Task: estimate the PET-OMat-S (machine-learned potential) result for Co3Ge4Pd (#6) (remark: without LO-TO splitting).
Answer: highest zone-center phonon frequency 291 cm⁻¹

Task: estimate the DFT-PBE result for GeSi3Sn2 (#119) (under 2 GPa pressure) (remark: without LO-TO splitting).
Answer: highest zone-center phonon frequency 368 cm⁻¹

Q: What does DFT-PBEsol give for Cd3Mg3S5Se (#156) (remark: without LO-TO splitting)?
A: The highest zone-center phonon frequency is 387 cm⁻¹.

Task: estimate the DFT-PBEsol result for ordered Sn0.25Si0.75O2 (#5) (remark: without LO-TO splitting).
Answer: highest zone-center phonon frequency 1161 cm⁻¹

Q: What does PET-OMAD-S+D3(BJ) (machine-learned potential) give for CsRbBa2Cl6 (P4/mmm) (remark: without LO-TO splitting)?
A: The highest zone-center phonon frequency is 261 cm⁻¹.

Task: estimate the DFT-PBE result for ordered AlP0.25As0.75 (#38) (remark: without LO-TO splitting).
Answer: highest zone-center phonon frequency 390 cm⁻¹

Task: estimate the PBE+D3(BJ) result for tetradymite-type Sb2SeTe2 (#166) (+1.6% (0001) biaxial strain) (remark: without LO-TO splitting).
Answer: highest zone-center phonon frequency 173 cm⁻¹
As measured, unstrained Sb2SeTe2 (rhombohedral tetradymite-type, R-3m) has a highest zone-centre phonon of 168 cm⁻¹ (300 K, polarised micro-Raman).

Task: estimate the DFT-PBEsol result for AlF4Tl (#123) (+3% [001] uniaxial strain, lateral dimensions fixed) (remark: without LO-TO splitting).
Answer: highest zone-center phonon frequency 618 cm⁻¹

Q: What does DFT-r2SCAN give for L12-ordered Au3Cu (remark: without LO-TO splitting)?
A: The highest zone-center phonon frequency is 157 cm⁻¹.

Q: What does PET-OMAD-S (machine-learned potential) give for O2Ti (#154) (+0.8% (0001) biaxial strain) (remark: without LO-TO splitting)?
A: The highest zone-center phonon frequency is 962 cm⁻¹.
Experimentally, unstrained O2Ti (P42/mnm) has a highest zone-centre phonon of 828 cm⁻¹ (300 K, polarised Raman).

Q: What does DFT-r2SCAN give for Ga3AlP2Sb2 (Amm2) (remark: without LO-TO splitting)?
A: The highest zone-center phonon frequency is 388 cm⁻¹.

Task: estimate the DFT-PBE result for trigonal Te (P3121) (remark: without LO-TO splitting).
Answer: highest zone-center phonon frequency 138 cm⁻¹
When it is measured, the highest zone-centre phonon is 140 cm⁻¹ (trigonal, 300 K, Raman scattering).

Q: What does DFT-PBE give for AlO3Y (#167) (remark: without LO-TO splitting)?
A: The highest zone-center phonon frequency is 738 cm⁻¹.

Q: What does r2SCAN+rVV10 give for tetragonal CuI (remark: without LO-TO splitting)?
A: The highest zone-center phonon frequency is 148 cm⁻¹.
Measurements on CuI (F-43m) find a highest zone-centre phonon of 133 cm⁻¹ (single crystal, 80 K, Raman).

Q: What does CHGNet 0.3.0 (machine-learned potential) give for Al2GaO6Sc (#146) (+1.5% (0001) biaxial strain) (remark: without LO-TO splitting)?
A: The highest zone-center phonon frequency is 655 cm⁻¹.

Q: What does rigid-ion Morse (force field) give for BaCaO6Sn2 (#123) (remark: without LO-TO splitting)?
A: The highest zone-center phonon frequency is 800 cm⁻¹.

Task: estimate the DFT-PBE result for Cs2F6LaNa (#225) (remark: without LO-TO splitting).
Answer: highest zone-center phonon frequency 435 cm⁻¹

Q: What does DFT-PBEsol give for ordered Hf0.25Zr0.75O2 (#115) (remark: without LO-TO splitting)?
A: The highest zone-center phonon frequency is 651 cm⁻¹.

Task: estimate the DFT-PBEsol result for Cs2InCuO2 (C2/m) (remark: without LO-TO splitting).
Answer: highest zone-center phonon frequency 554 cm⁻¹

Task: estimate the DFT-PBEsol result for CuAl2 (P-3m1) (on the lattice of NiAl2) (remark: without LO-TO splitting).
Answer: highest zone-center phonon frequency 388 cm⁻¹

Q: What does PET-OMat-S (machine-learned potential) give for Cr2KLaO6 (#123) (under 2 GPa pressure) (remark: without LO-TO splitting)?
A: The highest zone-center phonon frequency is 527 cm⁻¹.

Task: estimate the DFT-PBE result for ZnSnN2 (R3m) (remark: without LO-TO splitting).
Answer: highest zone-center phonon frequency 578 cm⁻¹

Q: What does MACE-MPA-0 (machine-learned potential) give for La2PbSe6Sn (#87) (remark: without LO-TO splitting)?
A: The highest zone-center phonon frequency is 196 cm⁻¹.

Q: What does SevenNet-l3i5 (machine-learned potential) give for AgCuHgI4 (P222) (+2.4% biaxial strain in the (100) plane) (remark: without LO-TO splitting)?
A: The highest zone-center phonon frequency is 134 cm⁻¹.